First-principles data

Calculations on Y2CoWO6 [R-3] (spins alternating (0001) planes) with r²SCAN yield a volume of 11.7 Å³/atom. Calculations on ordered Cd0.4Hg0.2Zn0.4Se [No. 160] with GGA-PBEsol yield a volume of 26.0 Å³/atom. With HSE06+D3, we obtain for YLuCl2Br4 [No. 5] a volume of 35.0 Å³/atom. With SevenNet-l3i5 (machine-learned potential), we obtain for Zr4PtCu [No. 97] a volume of 19.9 Å³/atom. With MACE-MPA-0 (machine-learned potential), we obtain for MnCo2Sn [No. 225] (under biaxial strain of +1.5% in the (111) plane) a volume of 13.7 Å³/atom. When unstrained MnCo2Sn (Fm-3m) is measured, the volume is 13.57 Å³/atom (diffraction). With HSE06, we obtain for YRu2Cd3 [No. 191] a volume of 19.9 Å³/atom. Calculations on TiTa4Mn5 [P4/mmm] with HSE06 yield a volume of 13.9 Å³/atom. Calculations on Ta4VMo [No. 38] with r²SCAN yield a volume of 16.9 Å³/atom. Calculations on CaPb2Ti3O9 [Cmmm] (at 4.5 GPa) with r²SCAN yield a volume of 11.7 Å³/atom. Calculations on strontium tungsten oxide (SrWO4) [No. 141] with HSE06 yield a volume of 17.1 Å³/atom. With SevenNet-0 (machine-learned potential), we obtain for PdNi6Au3Sn2 [P-3m1] a volume of 14.6 Å³/atom. With PET-OMat-S (machine-learned potential), we obtain for Nb2CoRu3 [No. 65] a volume of 14.7 Å³/atom.